{"formula": "ordered InAs0.75P0.25", "sg": "P-43m, no. 215", "xc": "r²SCAN+rVV10", "mean atoms-in-molecules (AIM) basin volume for In [Å3]": 22.9, "mean atoms-in-molecules (AIM) basin volume for As [Å3]": 32.5, "mean atoms-in-molecules (AIM) basin volume for P [Å3]": 30.4}
{"formula": "tantalum nickel antimonide TaNi15Sb4", "sg": "P4/mmm, no. 123", "xc": "DFT-r2SCAN", "saturation magnetic polarisation Js [T]": 0.11, "P(EF) [%]": 6}
{"formula": "Mo5B2As", "sg": "I4/mcm, no. 140", "xc": "DFT-r2SCAN", "g(EF) [per eV per atom]": 0.63}
{"formula": "ordered SrGa0.75Al0.25", "sg": "Pmm2, no. 25", "xc": "DFT-r2SCAN", "free-carrier plasma energy without interband screening [eV]": 2.84, "lowest bare plasma energy over all polarisations [eV]": 1.95, "lowest plasmon energy ħω_pl [eV]": 10.47, "localized surface plasmon resonance quality factor −ε1/ε2 at 633 nm": 0.01, "solar-weighted absorptance of an optically thick sample [%]": 52, "light transmittance τv of a 10 nm layer [%]": 38}
{"formula": "lutetium ruthenium silicide LuRu2Si2", "sg": "I4/mmm, no. 139", "xc": "DFT-r2SCAN", "mean atoms-in-molecules (AIM) basin volume for Lu [Å3]": 14.3, "mean atoms-in-molecules (AIM) basin volume for Ru [Å3]": 19.5, "mean atoms-in-molecules (AIM) basin volume for Si [Å3]": 13.6}
{"formula": "barium aluminum hafnium oxide Ba3Al2HfO8", "sg": "P-3m1, no. 164", "xc": "r²SCAN shifted to the HSE06 gap", "refractive index at 589 nm (E ⊥ c)": 1.88, "refractive index along the c axis at 589 nm": 1.92}
{"formula": "barium palladium gallium phosphide Ba2Pd6GaP", "sg": "R-3m, no. 166", "xc": "DFT-r2SCAN", "lightness (L*)": 74, "redness (a*)": 1, "CIE b*": -3, "C*": 3}
{"formula": "FeN2Se2", "sg": "C2/m, no. 12", "xc": "r²SCAN+rVV10", "Drude plasma frequency [eV]": 1.86, "rms electron group velocity at EF [×10⁵ m/s]": 4.16, "ρ·λ [×10⁻¹⁶ Ω m²]": 62.3, "minimum unscreened plasma frequency [eV]": 0.03, "highest plasma frequency ωp in any direction [eV]": 2.52, "product of resistivity and electron mean free path along the most favourable axis [×10⁻¹⁶ Ω m²]": 34.9}
{"formula": "MgRh2Ge2", "sg": "P21/m", "xc": "DFT-r2SCAN", "Fermi-level DOS projected onto Rh 4d orbitals (per eV per Rh atom)": 0.61, "Fermi-level DOS projected onto Ge 4s orbitals (per eV per Ge atom)": 0.052, "Fermi-level DOS projected onto Ge 4p orbitals (per eV per Ge atom)": 0.33}
{"formula": "C21H21NO", "sg": "P1, no. 1", "xc": "DFT-r2SCAN", "r2SCAN gap without SOC [eV]": 2.78}
{"formula": "monoclinic Li2MnO3", "xc": "DFT-HSE06", "largest sphere-integrated Mn moment magnitude [μ_B]": 2.63, "experiment": "ordered moment = 2.345 μB (for Mn, 6 K, neutron powder diffraction)"}
{"formula": "Y-Rh-Sn compound YRh3Sn2", "sg": "P6mm, no. 183", "xc": "DFT-r2SCAN", "product of resistivity and electron mean free path along the least favourable axis [×10⁻¹⁶ Ω m²]": 38.9}
{"formula": "ZrCoSn", "sg": "F-43m", "xc": "DFT-r2SCAN", "450 nm reflectance [%]": 47, "550 nm reflectance [%]": 47, "633 nm reflectance [%]": 46, "650 nm reflectance [%]": 47}
{"formula": "Rh-Zn-Al compound RhZn2Al6", "sg": "P-62m, no. 189", "xc": "DFT-r2SCAN", "product of resistivity and electron mean free path along the least favourable axis [×10⁻¹⁶ Ω m²]": 17.5}
{"formula": "CaLaNi6Pd2B2", "sg": "P6/mmm", "xc": "DFT-r2SCAN", "g(EF) [per eV per atom]": 0.34}
{"formula": "Zr3Rh2IrZn3", "sg": "P-62m", "xc": "DFT-r2SCAN", "real part ε1 of the complex permittivity for 633 nm light": 3.5, "imaginary dielectric function ε2(633 nm)": 16}
{"formula": "6H-B phase of Ba3NiSb2O9", "xc": "r²SCAN+U", "number of electrons in occupied 5p states per Ba atom": 5.9, "barium 5p band centre (filled states only, valence band top at zero) [eV]": -10.69, "number of electrons in occupied 3d states per Ni atom": 8.2, "nickel 3d band centre (filled states only, valence band top at zero) [eV]": -2.59, "number of electrons in occupied 5s states per Sb atom": 0.7, "antimony 5s band centre (filled states only, valence band top at zero) [eV]": -8.26}
{"formula": "Cr3MnIr12", "sg": "P4/mmm", "xc": "DFT-r2SCAN", "Fermi-level DOS projected onto Cr 3d orbitals (per eV per Cr atom)": 0.60, "Fermi-level DOS projected onto Mn 3d orbitals (per eV per Mn atom)": 0.43, "Fermi-level DOS projected onto Ir 5d orbitals (per eV per Ir atom)": 0.65}
{"formula": "praseodymium ruthenium germanide PrRu2Ge2", "sg": "I4/mmm, no. 139", "xc": "DFT-r2SCAN", "free-carrier plasma energy without interband screening [eV]": 4.42, "lowest bare plasma energy over all polarisations [eV]": 3.63, "lowest plasmon energy ħω_pl [eV]": 15.17, "solar-weighted absorptance of an optically thick sample [%]": 50, "light transmittance τv of a 10 nm layer [%]": 30, "width of the hyperbolic region [eV]": 0.00}
{"formula": "lutetium neptunium oxide Lu6NpO12", "sg": "R-3, no. 148", "xc": "DFT-HSE06", "theoretical Eg^dir [eV]": 3.76}
{"formula": "CuGa2O4", "sg": "I41/amd", "xc": "r²SCAN shifted to the HSE06 gap", "refractive index at 589 nm (E ⊥ c)": 2.10, "refractive index along the c axis at 589 nm": 2.07}
{"formula": "RhSb2", "sg": "Pnnm", "case": "121Sb Mössbauer spectrum", "xc": "DFT-r2SCAN", "isomeric shift of Sb referred to InSb [mm/s]": -0.35, "eQV_zz(Sb) [mm/s]": 8.34, "Vzz at the Sb nucleus [×10²¹ V/m²]": -19.0, "EFG asymmetry (Sb)": 0.52}
{"formula": "cesium tin chloride Cs3Sn4Cl12", "sg": "Im-3m, no. 229", "xc": "r²SCAN+rVV10", "number of electrons in occupied 5p states per Cs atom": 6.0, "occupied Cs 5p band center relative to the Fermi level [eV]": -8.17, "number of electrons in occupied 5s states per Sn atom": 1.8, "occupied Sn 5s band center relative to the Fermi level [eV]": -5.46, "number of electrons in occupied 5p states per Sn atom": 1.5, "number of electrons in occupied 3p states per Cl atom": 5.5}
{"formula": "CsGd2CuSeS3", "sg": "Cmcm", "xc": "r²SCAN+rVV10", "volume [Å³/atom]": 25.2}